DFT results

cubic Cd2Re2O7 in Fd-3m / r²SCAN+D3 (remark: in its own antiferromagnetic order) / magnetization M 0.00 μ_B/atom
orthorhombic Tl2Cu2SnS4 in Ibam / AM05 / cell volume per atom 22.4 Å^3/atom; vs expt.: volume 22.58 Å³/atom (175 K, diffraction)
zircon-type YAsO4 in I41/amd / rev-vdW-DF2 / E_form -2.53 eV/atom
pseudo-hollandite TlCr5Se8 / r2SCAN / computed E_g^dir 0.66 eV
pyrite-type NiS2 in Pa-3 / HSEsol / elastic stiffness constant C33 206 GPa / elastic stiffness constant C44 71.3 GPa / elastic stiffness constant C66 71.3 GPa
infinite-layer LaNiO2 / revTPSS (remark: in its own antiferromagnetic order) / magnetization M 0.00 μ_B/atom
tetragonal barium titanate / HSE06 / computed energy band gap 3.37 eV; vs expt.: band gap 3.2 eV (tetragonal)
CaF2 in Fm-3m / r²SCANh / K_0 90 GPa; vs expt.: bulk modulus 83 GPa (fluorite)
β-cesium sulfate / B3LYP / computed E_g^dir 6.90 eV
orthorhombic perovskite neodymium gallate / BLYP / ω_max(Γ) with LO-TO splitting 595 cm⁻¹
monoclinic GdCd4O(BO3)3 in Cm / r²SCAN+rVV10 / spin contribution to the Gd magnetic moment 6.84 μ_B
perovskite KCuF3 in I4/mcm / r²SCAN+U / cell volume per atom 13.3 Å^3/atom; vs expt.: volume 13.49 Å³/atom (diffraction)
α-zinc phosphide in P4_2/nmc / BLYP / lattice parameter along the a axis 8.308 angstrom / c-axis lattice parameter 11.850 angstrom; vs expt.: a = 8.097, c = 11.45 Å (tetragonal)
monoclinic europium oxysulfate (Eu2O2(SO4)) in C2/c / BEEF-vdW / computed energy band gap 0.00 eV
monoclinic strontium selenate (SrSeO4) in P2_1/c / r²SCAN+D4 / E_form -1.90 eV/atom; vs expt.: formation enthalpy -1143 kJ/mol (298 K)
orthorhombic beryllium silicon nitride in Pna2_1 / optB88-vdW / computed energy band gap 5.30 eV